- ordered Cs0.5K0.5MgAs (P4mm): DFT-PBEsol theoretical energy band gap 1.08 eV
- ordered ZrSn0.5Ge0.5O4 (Cmmm): hybrid DFT (HSE06) theoretical energy band gap 3.47 eV
- Ta2VMo2 (R-3m): hybrid DFT (HSE06) theoretical energy band gap 0.00 eV
- Ba2GaNbO6 (I4/mmm), lattice fixed to that of Sr2GaNbO6: hybrid DFT (HSE06) theoretical energy band gap 5.08 eV
- GdCoGe3 (Fmm2): hybrid DFT (HSE06) theoretical energy band gap 0.00 eV
- Sr2TiPtO6 (I4/m): evGW0@r2SCAN theoretical energy band gap 3.08 eV
- ferroelectric lithium tantalate, +4.5% biaxial strain parallel to (0001), zero out-of-plane strain: DD-r2SCANH theoretical energy band gap 5.74 eV; vs lab value: unstrained LiTaO3 (R3c): band gap = 4.5 eV (UV absorption edge)
- Pb4HgS5 (R-3m): hybrid DFT (HSE06) theoretical energy band gap 1.01 eV
- β-silicon carbide: DD-RSH-CAM theoretical energy band gap 2.46 eV; vs lab value: band gap = 2.36 eV (3C, 300 K)
- Ca2CdO3 (P-3m1): hybrid DFT (HSE06) theoretical energy band gap 3.92 eV
- ordered Sn0.75Ge0.25Se (Pm), -2.25% strain applied along the [010] axis: hybrid DFT (HSE06) theoretical energy band gap 0.79 eV
- Ge2AlTaO6 (Pmm2): HISS theoretical energy band gap 3.37 eV
- Al3NP2 (Imm2), under 10 GPa pressure: DFT (r2SCAN) theoretical energy band gap 0.41 eV
- HfSn2PtS8 (C2/m), under biaxial strain of -1.5% in the (100) plane: hybrid DFT (HSE06) theoretical energy band gap 1.59 eV
- ordered TiW0.5Mo0.5SSe3 (Pmm2), under biaxial strain of -2% in the (010) plane: vdW-DF-cx theoretical energy band gap 0.00 eV
- gallium niobate (C2/m): r2SCAN+D3(BJ)-ATM theoretical energy band gap 4.05 eV
- LaThN2I (P21/m): HISS+SOC theoretical energy band gap 3.30 eV
- ordered In0.2Al0.8Sb0.2As0.8 (R3m), under biaxial strain of -0.5% in the (11-20) plane: HSEsol+SOC theoretical energy band gap 1.12 eV
- AuGaSe2 (R-3m), on the lattice of AuAlSe2: M06-SX theoretical energy band gap 1.05 eV
- SbS2 (C2/m), +1% biaxial strain in the (001) plane: HSE06+D3(BJ) theoretical energy band gap 1.15 eV
- ordered Y2Si0.5Ge1.5O7 (Pm): hybrid DFT (HSE06) theoretical energy band gap 5.86 eV
- BaLa2ZnSe5 (I4/mcm), lattice fixed to that of BaLa2ZnS5: B3LYP theoretical energy band gap 1.98 eV
- ZnInNO (Pmc21): hybrid DFT (HSE06) theoretical energy band gap 1.34 eV
- BaPdCdGa (R3m), +2% uniaxial strain along [0001], other dimensions held: hybrid DFT (HSE06) theoretical energy band gap 0.00 eV